With DFT (PBEsol), we obtain for TiNbWAl5 (No. 123) a density of states within about 0.2 eV of the Fermi energy of 0.526 states/eV per atom, a modulus of rigidity (Hill average) of 62.62 GPa, a modulus of elasticity (Hill average) of 163.3 GPa, a single-crystal elastic constant C11 of 187.8 GPa, a single-crystal elastic constant C12 of 159.2 GPa and a single-crystal elastic constant C13 of 88.11 GPa.

With DFT (PBE), we obtain for AgCuSn (No. 216) (lattice parameters set to AgCuAl values) a density of states within about 0.2 eV of the Fermi energy of 0.332 states/eV per atom and an average v_F of 12.34 10⁵ m/s.

Measurements on MoAlB (Cmcm) find a shear modulus of 151.2 GPa (layered orthorhombic MoAlB, ceramic, 300 K, resonant ultrasound spectroscopy) and a Young's modulus of 372.9 GPa (layered orthorhombic MoAlB, ceramic, 300 K, resonant ultrasound spectroscopy). Calculations on MoAlB MAB phase (No. 63) with DFT (PBEsol) yield a density of states within about 0.2 eV of the Fermi energy of 0.234 states/eV per atom, a modulus of rigidity (Hill average) of 150.2 GPa, a modulus of elasticity (Hill average) of 367.3 GPa, a polycrystalline Poisson's ratio ν (Hill average) of 0.223, a polycrystalline longitudinal elastic wave velocity v_l of 8.082 km/s and a transverse sound velocity v_t of the polycrystalline aggregate of 4.826 km/s.

Calculations on Ti2InC MAX phase (biaxially strained by +2% in the (0001) plane) with DFT (PBE) yield a density of states within about 0.2 eV of the Fermi energy of 0.312 states/eV per atom.